DFT results

At the LDA level, CdIn2SnO4 [P-3m1] (remark: doubtful: it includes the strain energy of another functional's geometry) shows a ΔH_f of -1.15 eV atom⁻¹.
At the r2SCAN level, Ta3NbN4 [Cm] shows an average DOS within approximately ±0.4 eV of the Fermi level of 0.149 states/eV per atom.
According to rigid-ion Morse (force field), BaCaTi2O6 [P4/mmm] (+1% biaxial strain in the (001) plane) has an E(ε) − E(0) of 1.924 meV atom⁻¹ and an avg. in-plane stress (+ = tension) of 2.467 GPa.
According to r²SCAN0, cubic perovskite PbSnO3 has a calculated minimum direct band gap of 4.943 eV. When PbSnO3 (Fd-3m) is measured, the band gap is 2.8 eV (powder, UV-vis diffuse reflectance).
At the vdW-DF-cx level, VN [P-6m2] (with the lattice vectors of TaN) (remark: doubtful) shows an average DOS within approximately ±0.2 eV of the Fermi level of 0.183 states/eV per atom.
At the MACE-MPA-0 (machine-learned potential) level, Zn6SSe4Te [P3m1] shows a polycrystalline shear modulus in the Voigt-Reuss-Hill approximation of 23.87 GPa, a VRH-averaged elastic modulus E of 62.57 GPa, a stiffness matrix element C11 of 88.02 GPa, a stiffness matrix element C12 of 42.23 GPa, a stiffness matrix element C13 of 31.90 GPa and a stiffness matrix element C33 of 107.6 GPa.
At the PBE level, rhombohedral Bi [R-3m] (under +3% shear between [0001] and [11-20]) shows an E(ε) − E(0) of 0.813 meV atom⁻¹ and a τ of 0.254 GPa.
According to GW (G0W0 from PBEsol), zinc-blende ZnO has a calculated minimum direct band gap of 1.972 eV. In the lab, it shows a band gap of 3.27 eV (zinc blende).
At the r2SCAN level, chalcopyrite MgSiAs2 [I-42d] shows a hole effective mass m_h* harmonically averaged over directions of 0.259 m₀.
According to SevenNet-l3i5 (machine-learned potential), Hf2ZrC3 [Cmmm] has a ΔH_f of -0.95 eV atom⁻¹.
According to PBE, HfZr2GeO8 [P-4m2] has a ΔH_f of -2.83 eV atom⁻¹.
At the PET-OMat-S (machine-learned potential) level, zinc-blende FeN [F-43m] (-0.8% uniaxial strain along [110]) shows an E(ε) − E(0) of 0.360 meV atom⁻¹ and a uniaxial stress (+ tensile, − compressive) of -1.447 GPa.
At the LAK level, Ag5PS4Cl2 [Amm2] shows a ΔH_f of -0.55 eV atom⁻¹.
According to PBE, a nanosheet of VHfS2Se2 has an average DOS within approximately ±0.2 eV of the Fermi level of 0.383 states/eV per atom, a spin polarization P close to the Fermi level of 77.97 % and a maximum spin magnetic moment on a single atom of 1.414 μ_B.
According to PBE, Sc2O3 [P-3m1] has a calculated minimum direct band gap of 3.970 eV. In the lab, Sc2O3 (Ia-3) shows a band gap of 6.0 eV (approximate).
At the WC level, V6CoCu [P-6m2] (remark: doubtful: it includes the strain energy of another functional's geometry) shows a ΔH_f of 0.16 eV atom⁻¹.
At the r²SCAN+rVV10 level, sulvanite-type Cu3TaS4 shows an isotropic Poisson ratio (VRH) of 0.244, a polycrystalline longitudinal sound velocity of 4.027 km/s, a polycrystalline transverse sound velocity of 2.342 km/s and a θ_D from elastic constants of 284.0 K.
According to PET-OMAD-S+D3(BJ) (machine-learned potential), Mg2Cd2SeTe3 [Fmm2] (+0.8% biaxial strain in the (001) plane) has an average volume per atom of 30.9 Å³/atom.
At the PBE level, CsLiMoO4 [Cm] shows an average volume per atom of 23.3 Å³/atom.
According to PBEsol, TiNbCN [P4/mmm] has a ΔH_f of -1.24 eV atom⁻¹.
At the HSE06@PBE level, CsPbI3 [Pnma] shows a calculated minimum direct band gap of 3.080 eV.
According to PET-OMAD-S (machine-learned potential), Hg3STe2 [P3m1] has a polycrystalline shear modulus in the Voigt-Reuss-Hill approximation of 12.74 GPa, a VRH-averaged elastic modulus E of 34.84 GPa, a stiffness matrix element C11 of 65.51 GPa, a stiffness matrix element C12 of 33.18 GPa, a stiffness matrix element C13 of 30.59 GPa and a stiffness matrix element C33 of 74.69 GPa.
According to PBE+D3(BJ), WS2 [P63/mmc] (+1% biaxial strain in the (0001) plane) has a calculated minimum direct band gap of 1.701 eV. Measurements on WS2 (P63/mmc) find a smallest direct gap of 1.97 eV (roughly, as the A exciton's energy, at an unstated temperature, by spectroscopic ellipsometry, on exfoliated multilayer flakes).
According to MACE-MPA-0+D3(BJ) (machine-learned potential), Sn3S4Se2 [P-3m1] ((0001)-plane biaxial strain: -0.75%) has an average volume per atom of 23.3 Å³/atom.